crystal & space group & functional & volume [A^3/atom] & measured \\
\hline
AlGaSe$_2$ & C2/c & r2SCAN+rVV10 & 26.3 & - \\
MgMn6(PO4)6 & P1 & r2SCAN+U & 13.2 & - \\
Ti2Pd8P & Immm & r2SCAN & 15.0 & - \\
Cl$_6$Cs$_2$PTl & Fm$\bar{3}$m & r2SCAN+rVV10 & 30.8 & - \\
CuMg$_3$Rh$_2$Y$_3$ & P$\bar{6}$2m & r2SCAN & 20.7 & - \\
AlRu$_4$Sc$_5$ & P4/mmm & r2SCAN & 17.0 & - \\
HfTiMoNi & F-43m & r2SCAN & 15.6 & - \\
BiF$_6$HgNa & P3 & r2SCAN & 13.0 & - \\
β-Zn2V2O7 & C2/m & r2SCAN & 12.1 & volume = 12.71 Å³/atom (diffraction) \\
Ac2HgOsO8 & C2/m & r2SCAN & 16.0 & - \\
perovskite AlNSc$_3$ & - & r2SCAN & 17.1 & - \\
MgSb2 & Immm & r2SCAN+rVV10 & 25.9 & - \\
KFe(NO3)(PO4) & P-1 & r2SCAN+U & 13.4 & - \\
CLa$_3$Mg & Pm$\bar{3}$m & r2SCAN & 29.8 & - \\
K3AlBi2 & Ibam & r2SCAN+rVV10 & 39.1 & - \\
GaPd$_4$Sc$_3$ & P4/mmm & r2SCAN & 16.9 & - \\
La6Pd2C & P21/c & r2SCAN & 29.3 & - \\
AuSbTi$_6$ & Pm$\bar{3}$ & r2SCAN & 17.0 & - \\
LaSTe & P4/nmm & r2SCAN+rVV10 & 27.0 & - \\
Y6RhTe5 & C2/m & r2SCAN+rVV10 & 28.9 & - \\
As$_2$CsMnRh & I$\bar{4}$m2 & r2SCAN & 24.2 & - \\
AgAuCa$_2$P$_2$ & P$\bar{6}$m2 & r2SCAN & 20.8 & - \\
Al$_2$C$_2$TaTi$_3$ & P3m1 & r2SCAN & 13.9 & - \\
Mo$_{15}$N$_{16}$ & Cm & r2SCAN & 10.2 & - \\
Ir$_5$La$_{12}$Rh$_2$ & C2/m & r2SCAN & 30.6 & - \\
AuIn$_3$Pt$_2$Sc$_3$ & P$\bar{6}$2m & r2SCAN & 19.6 & - \\
Fe$_6$Hf$_5$Ta & Cmmm & r2SCAN & 15.2 & - \\
Sc5BSe4 & I4/m & r2SCAN & 19.5 & - \\
Co$_4$PtV & P6/mmm & r2SCAN & 12.1 & - \\
TbRhO3 & Pnma & r2SCAN & 11.5 & volume = 11.51 Å³/atom (294 K, diffraction) \\
type-IV clathrate silicon & - & r2SCAN & 23.2 & Si (Fd-3m): volume = 20.02 Å³/atom (298 K, diffraction) \\
Ni$_2$O$_{10}$P$_3$ & P2$_1$/m & r2SCAN+U & 11.3 & - \\